Within HSE06+D3(BJ), NaVOCl4 [C2, monoclinic] (cell parameters taken from NaTaOCl4) is found to have a computed band-gap energy of 2.48 eV. Within WC, Sr3Ga2O6 [I4/mmm, tetragonal] is found to have a hole eff. mass (directional harmonic avg.) of 1.087 m0. chalcopyrite cadmium germanium phosphide (-0.5% (001) biaxial strain) was studied in HSE06, where its computed band-gap energy equals 1.71 eV. Experiment gives unstrained CdGeP2 (I-42d) a band gap of 1.8 eV. Within HISS, laitakarite (Bi4Se2S) is found to have a DOS near EF (about ±0.2 eV) of 0.062 states/eV per atom.